Computed values

With PBE0@PBE, we obtain for Hf3ZrO8 [P-4m2] a computed band gap Eg of 7.05 eV. With r2SCAN+rVV10, we obtain for SbB3N4 [Imm2] a computed band gap Eg of 0.00 eV. With HSE06@PBE, we obtain for Zn3S2Se [I-4m2] a computed band gap Eg of 2.85 eV. Calculations on Cd₂SSe [P4/mmm] (uniaxial strain ∥ [001]: -1.6%) with HSEsol (remark: doubtful: the step to a band edge, which was taken from another method's bands, may not hold here) yield a computed band gap Eg of 0.43 eV. Calculations on Na₃VO₄ (sodium orthovanadate) [I4̄2m] with r2SCAN0 yield a computed band gap Eg of 6.61 eV. With HSE06@PBE, we obtain for LiAsF₆ (lithium hexafluoroarsenate) [R3̄] (at the lattice parameters of LiPF₆) a computed band gap Eg of 7.95 eV. With DFT-HSE06, we obtain for PtRb₂H₄ [I4/mmm] (at the lattice parameters of K₂PtH₄) a computed band gap Eg of 3.78 eV. With DFT-PBE, we obtain for 2H-molybdenum ditelluride [P6₃/mmc] (uniaxial strain ∥ [11̄00]: +3.6%) a computed band gap Eg of 0.64 eV. Measurements on unstrained MoTe2 (P63/mmc) find a band gap of 1.0 eV (indirect, bulk). With WC, we obtain for TlSe-type TlInTe₂ a computed band gap Eg of 0.15 eV. Experiment gives it a band gap of 0.86 eV (indirect). Calculations on Si₂GeSn [Pmm2] with PBE0 (remark: doubtful: the step to a band edge, which was taken from another method's bands, may not hold here) yield a computed band gap Eg of 1.17 eV. With GFN1-xTB (tight binding), we obtain for SnSi₆C₇ [R3m] a computed band gap Eg of 1.77 eV. With DFT-PBEsol, we obtain for Bi₂FeCr [P3̄m1] (at the lattice parameters of CrFeSb₂) a computed band gap Eg of 0.00 eV. With DFT-HSE06, we obtain for ZnCdSe₂ [P3m1] a computed band gap Eg of 1.79 eV. Experimentally, ZnCdSe2 (alloy, F-43m) has a band gap of 2.1 eV (experimental value quoted from Adachi's 2009 compilation). With HSE06@PBE, we obtain for AlGaAsSb [P3m1] a computed band gap Eg of 0.87 eV. Calculations on 1T-platinum diselenide (uniaxial strain ∥ [11̄00]: -1.2%) with PBE+D3(BJ) yield a computed band gap Eg of 0.00 eV. In the lab, PtSe2 (1T, P-3m1) shows a band gap of 0.62 eV (film, bilayer, scanning tunneling spectroscopy). Calculations on KLaZr2O6 [P4/mmm] with HSE06@PBE yield a computed band gap Eg of 4.90 eV. Calculations on Ni₉Fe₂Mn [Cmmm] (-1% (001) biaxial strain) with DFT-PBEsol yield a computed band gap Eg of 0.00 eV. With DFT-PBEsol, we obtain for CoAgAl2 [P4/mmm] (no spin) a computed band gap Eg of 0.00 eV. Calculations on AlFe₂Mn [I4/mmm] with DFT (LDA) (remark: doubtful: the gap is so narrow that the bands may be crossed or inverted) yield a computed band gap Eg of 0.05 eV. Calculations on fluorite-type tin dioxide with AM05 (remark: doubtful: the gap is so narrow that the bands may be crossed or inverted) yield a computed band gap Eg of 0.13 eV. Measurements on SnO2 (rutile, P42/mnm) find a band gap of 3.7 eV. With HSE06@PBE, we obtain for K2NaAlF6 [Fm-3m] (+2% biaxial strain in the (110) plane) a computed band gap Eg of 9.20 eV. With BLYP, we obtain for Pd₂Si (palladium silicide) [Fm3̄m] (+1.5% (001) biaxial strain) a computed band gap Eg of 0.00 eV. Experimentally, unstrained Pd2Si (P-62m) has a band gap of 0 eV (a metal, no gap). Calculations on MoTiZr₂S₈ [P2/m] (uniaxial strain ∥ [100]: +1%) with DFT (LDA) yield a computed band gap Eg of 0.00 eV. With PBE0@PBE, we obtain for AlIn₂As₃ [I4̄m2] a computed band gap Eg of 1.49 eV. Calculations on In3AlO6 [R3] (-0.8% biaxial strain in the (0001) plane) with DFT-PBE yield a computed band gap Eg of 1.64 eV. With DFT-HSE06, we obtain for ScGe2SbTe5 [P3m1] (-1.2% biaxial strain in the (0001) plane) a computed band gap Eg of 0.66 eV. Calculations on AsI₃ (arsenic triiodide) [P3̄1m] with DFT-HSE06 yield a computed band gap Eg of 2.47 eV. In experiments on AsI3 (R-3), the band gap is 2.31 eV (90 K, indirect, optical absorption). Calculations on Ga₅P₂As₃ [Imm2] with PBEsol+D3 yield a computed band gap Eg of 0.99 eV. Experiment gives GaAs0.6P0.4 (alloy, F-43m) a band gap of 1.91 eV (300 K). With HSE06@PBE, we obtain for InGaAl2Se6 [R3] (+1.12% shear strain between [0001] and [1-100]) a computed band gap Eg of 0.97 eV. With DFT (LDA), we obtain for WHfK₂F₁₂ [Cmmm] a computed band gap Eg of 2.27 eV. Calculations on AlGaB₂N₄ [Cm] (uniaxial strain ∥ [001]: +3%, transverse dimensions constant) with PBE0@PBE yield a computed band gap Eg of 5.71 eV. With PBE+D3(BJ), we obtain for trigonal Se [P3221] (remark: doubtful: it relaxed to a cell whose proportions differ from the given one's by over 8%) a computed band gap Eg of 0.45 eV. Measurements on Se (P3221) find a band gap of 1.79 eV (hexagonal (grey, metallic), 300 K).